{"compound": "tetragonal Cs₂CuGaP₂", "space_group": "P4₂/m", "system": "elements: metals", "method": "r²SCAN", "remark": "another defect is cheaper", "energy of the cheapest swap of two unlike atoms [eV]": 2.10}
{"compound": "orthorhombic KNbTeO₆", "space_group": "Ima2", "system": "neutral O vacancy, O-rich growth conditions", "method": "r²SCAN", "formation energy [eV]": 2.24}
{"compound": "orthorhombic V₂Mn₇Rh₂Ir₈", "space_group": "Immm", "method": "r²SCAN", "net magnetic moment [μB per atom]": 0.00}
{"compound": "SnTeO4F2", "space_group": "Pbcn", "system": "(010) surface", "method": "band alignment in G0W0 (on r2SCAN's bands)", "ionisation energy by G0W0 [eV]": 11.09, "electron affinity by G0W0 at the most stable face [eV]": 6.73}
{"compound": "monoclinic zirconia", "space_group": "P2₁/c", "method": "G0W0 with spin-orbit coupling", "calculated band gap [eV]": 5.57, "measured": "band gap 5.3 eV"}
{"compound": "Zn2SeS", "space_group": "R3m", "method": "r²SCAN", "volume [Å³ per atom]": 21.1}
{"compound": "monoclinic AlRuF₆", "space_group": "P2₁/c", "method": "r²SCAN", "formation energy [eV per atom]": -2.84}
{"compound": "Li3NiFeSc3O8", "space_group": "C2", "method": "r2SCAN+U", "bulk modulus [GPa]": 143}
{"compound": "BaPb3O4", "space_group": "P-62c", "method": "HSE", "calculated band gap [eV]": 2.87}
{"compound": "trigonal Sb₂₅Te₁₂", "space_group": "P3̄m1", "method": "r2SCAN+D4", "formation energy [eV per atom]": -0.04}
{"compound": "triclinic barium bismuthate", "space_group": "P1̄", "method": "r²SCAN", "net magnetic moment [μB per atom]": 0.00}
{"compound": "La4GeS2", "space_group": "Cmcm", "system": "(011) surface", "method": "r²SCAN", "work function [eV]": 2.60}